DFT results

Within r²SCAN, the (101̄0) surface plane of hexagonal YHfRe₄ (P6₃mc, hexagonal) is found to have a work function of 3.52 eV.
Within r²SCAN, monoclinic BiReO₄ (C2/c, monoclinic) is found to have a volume of 13.3 Å³/atom. Experimentally, BiReO4 (Cmcm) has a volume of 13.20 Å³/atom (diffraction).
Within r²SCAN, LiYH4 (P21/m) is found to have a formation energy of -0.59 eV/atom.
monoclinic MgMnCr₅Te₈ (C2/m, monoclinic) was studied in r²SCAN, where its bulk modulus equals 56 GPa.
Within band alignment (HSE06, as a correction to r2SCAN+rVV10), the (100) surface plane of orthorhombic Al₂AsP (Pna2₁, orthorhombic) (against: water) is found to have a margin for making hydrogen at pH 7 by HSE06 of 0.63 eV, a margin for making oxygen at pH 7 by HSE06 of 0.66 eV and a limiting margin for splitting neutral water by HSE06 at the most stable face of 0.63 eV.
Cu3POSe3 (Cm) was studied in HSE06, where its magnetic moment equals 0.00 μB/atom.
Within r2SCAN+rVV10, orthorhombic CdIn₃O₅F (I2₁2₁2₁, orthorhombic) is found to have a density of 6.91 g/cm³, an energy above competing phases of 41 meV/atom and a cohesive energy of 4.34 eV/atom.
HfNb4O8 (Cmce) was studied in r²SCAN, where its density equals 7.07 g/cm³ and its cohesive energy equals 7.05 eV/atom.
monoclinic Ba₃GeI₂ (C2/m, monoclinic) was studied in HSE06, where its calculated least direct gap equals 0.87 eV, its calculated band gap with spin-orbit coupling equals 0.65 eV, its density equals 4.53 g/cm³ and its energy above competing phases equals -29 meV/atom.
Within r²SCAN, triclinic Sr₅EuYAl(BO₃)₆ (P1, triclinic) (remark: the magnetic order is undecided) is found to have a magnetic moment of 0.22 μB/atom.
monoclinic Rb₃Al₁₁O₁₈ (P2₁/m, monoclinic) was studied in HSE06, where its calculated band gap equals 4.91 eV.
Within r²SCAN, the (110) surface plane of T2-phase Ta₅GeB₂ is found to have a surface energy of 3.14 J/m2.
tetragonal Ta₂Si (ditantalum silicide) (I4/mcm, tetragonal) was studied in r²SCAN, where its formation energy equals -0.61 eV/atom. Experiment gives it a formation enthalpy of -126.4 kJ/mol (tetragonal).
Within r2SCAN, from the Fermi surface, tetragonal UAl₃ (uranium trialuminide) (I4/mmm, tetragonal) is found to have a mean plasma frequency of 3.32 eV.
monoclinic BiO₂ (bismuth dioxide) (P2₁/c, monoclinic) was studied in r²SCAN, where its density equals 9.00 g/cm³, its energy above competing phases equals 17 meV/atom and its cohesive energy equals 3.74 eV/atom.
Within r2SCAN+rVV10, monoclinic MoAs₂₃Te₁₂Se₂₄ (Pm, monoclinic) is found to have a volume of 26.0 Å³/atom.